Task: estimate the HSE06 hybrid DFT result for monoclinic Sr₅Zn₆As₈ [C2/m, no. 12].
Answer: theoretical minimum vertical gap between the valence and conduction bands 0.57 eV and theoretical energy gap including spin-orbit interaction 0.54 eV

Task: estimate the HSE06 hybrid DFT result for orthorhombic Na₂ZnSnS₄ [Pmn2₁, no. 31].
Answer: theoretical minimum vertical gap between the valence and conduction bands 2.69 eV, theoretical energy gap including spin-orbit interaction 2.69 eV, density ρ 2.93 g/cc and signed distance to the hull of all other phases (positive above) 23 meV atom⁻¹
Experiment gives Na2ZnSnS4 (tetragonal, I-4) a band gap of 3.1 eV.

Task: estimate the HSE06 hybrid DFT result for 6H-perovskite Ba₃MgSb₂O₉.
Answer: theoretical minimum vertical gap between the valence and conduction bands 4.82 eV

Q: What does HSE06 hybrid DFT give for hexagonal YHTe [P6̄m2, no. 187]?
A: The theoretical minimum vertical gap between the valence and conduction bands is 2.25 eV.

Task: estimate the r²SCANh result for monoclinic Bi₂ZrO₅ [P2₁/c, no. 14] (spin polarization neglected).
Answer: theoretical minimum vertical gap between the valence and conduction bands 3.07 eV and density ρ 9.13 g/cc

Q: What does HSE06 hybrid DFT give for SrGa2O4 [P21/c]?
A: The theoretical minimum vertical gap between the valence and conduction bands is 4.93 eV and the theoretical energy gap including spin-orbit interaction is 4.93 eV.
Experiment gives SrGa2O4 (phase not stated) an optical gap of 4.7 eV (optical absorption).

Task: estimate the HSE06 hybrid DFT result for monoclinic Ca₂Ge₃O₈ [C2/m, no. 12].
Answer: theoretical minimum vertical gap between the valence and conduction bands 5.45 eV and theoretical energy gap including spin-orbit interaction 5.12 eV

Task: estimate the HSE06 hybrid DFT result for cubic barium titanium oxide.
Answer: theoretical minimum vertical gap between the valence and conduction bands 3.32 eV and theoretical energy gap including spin-orbit interaction 3.23 eV
In the lab, it shows a band gap of 3.41 eV (thermal gap from high-temperature equilibrium conductivity (above 600 C), conductivity minimum vs PO2).

Q: What does HSE06 hybrid DFT give for monoclinic neodymium tungstate [C2/c, no. 15] (remark: 4f levels left out)?
A: The theoretical minimum vertical gap between the valence and conduction bands is 5.40 eV and the theoretical energy gap including spin-orbit interaction is 5.27 eV.

Task: estimate the HSE06 hybrid DFT result for cadmium tin phosphide chalcopyrite.
Answer: theoretical minimum vertical gap between the valence and conduction bands 1.20 eV and theoretical energy gap including spin-orbit interaction 1.19 eV
Experiment gives CdSnP2 (I-42d) a band gap of 1.17 eV and a band gap of 1.17 eV (chalcopyrite, direct, lowest interband transition A).

Task: estimate the HSE06 hybrid DFT result for Li2Al2SiO6 [C222].
Answer: theoretical minimum vertical gap between the valence and conduction bands 6.45 eV, density ρ 2.32 g/cc and signed distance to the hull of all other phases (positive above) 25 meV atom⁻¹

Q: What does HSE06 hybrid DFT give for rhombohedral silver chromium diselenide [R3m, no. 160]?
A: The theoretical minimum vertical gap between the valence and conduction bands is 1.93 eV and the theoretical energy gap including spin-orbit interaction is 1.10 eV.
Experimentally, it has a band gap of 0.5 eV (ordered layered phase, single crystal, optical conductivity from reflectivity). Experimentally, AgCrSe2 (R3m) has a smallest direct gap of 0.84 eV (film, 100 nm, optical absorption edge).

Q: What does HSE06 hybrid DFT give for Cu2ZnGeTe4 [I-4] (no spin)?
A: The theoretical minimum vertical gap between the valence and conduction bands is 0.83 eV and the density ρ is 5.85 g/cc.
Experiment gives Cu2ZnGeTe4 (stannite, I-42m) a density of 6.067 g/cm³ (300 K, X-ray).

Q: What does HSE06 hybrid DFT give for monoclinic BaCaCl₄ [P2/c, no. 13]?
A: The theoretical minimum vertical gap between the valence and conduction bands is 6.83 eV.

Q: What does HSE06 hybrid DFT give for Ruddlesden–Popper K₂SrTa₂O₇?
A: The theoretical minimum vertical gap between the valence and conduction bands is 4.09 eV and the theoretical energy gap including spin-orbit interaction is 3.60 eV.
Measurements on it find a band gap of 3.8 eV (powder, diffuse reflectance).

Q: What does HSE06 hybrid DFT give for tetragonal AgHg₂GaTe₄ [I4̄, no. 82]?
A: The theoretical minimum vertical gap between the valence and conduction bands is 0.51 eV.

Task: estimate the HSE06 hybrid DFT result for cubic Pb₃SnTe₄ [Pm3̄m, no. 221].
Answer: theoretical minimum vertical gap between the valence and conduction bands 0.36 eV and theoretical energy gap including spin-orbit interaction 0.00 eV

Task: estimate the HSE06 hybrid DFT result for orthorhombic tin monotelluride [Pnma, no. 62].
Answer: theoretical minimum vertical gap between the valence and conduction bands 0.70 eV and theoretical energy gap including spin-orbit interaction 0.18 eV
As measured, SnTe (Fm-3m) has a band gap of 0.18 eV. As measured, SnTe (rock-salt, Fm-3m) has a band gap of 0.3 eV (0 K, direct).

Task: estimate the HSE06 hybrid DFT result for orthorhombic TlGd₂CuSe₄ [Cmcm, no. 63].
Answer: theoretical minimum vertical gap between the valence and conduction bands 1.90 eV

Task: estimate the r²SCAN+rVV10 result for tetragonal BeGeSb₂ [I4̄2d, no. 122].
Answer: theoretical minimum vertical gap between the valence and conduction bands 0.57 eV and theoretical energy gap including spin-orbit interaction 0.00 eV

Task: estimate the HSE06 hybrid DFT result for triclinic CsSnSe₃ [P1̄, no. 2].
Answer: theoretical minimum vertical gap between the valence and conduction bands 2.21 eV and theoretical energy gap including spin-orbit interaction 2.06 eV

Task: estimate the HSE06 hybrid DFT result for rhombohedral antimony(III) selenide [R3̄m, no. 166].
Answer: theoretical minimum vertical gap between the valence and conduction bands 0.38 eV
In the lab, Sb2Se3 (Pnma) shows a smallest direct gap of 1.22 eV.

Q: What does HSE06 hybrid DFT give for orthorhombic Y₂ScN₃ [Immm, no. 71]?
A: The theoretical minimum vertical gap between the valence and conduction bands is 1.55 eV and the theoretical energy gap including spin-orbit interaction is 1.02 eV.

Task: estimate the HSE06 hybrid DFT result for tetragonal Ca₃SnTe₄ [P4/mmm, no. 123].
Answer: theoretical minimum vertical gap between the valence and conduction bands 0.98 eV and theoretical energy gap including spin-orbit interaction 0.84 eV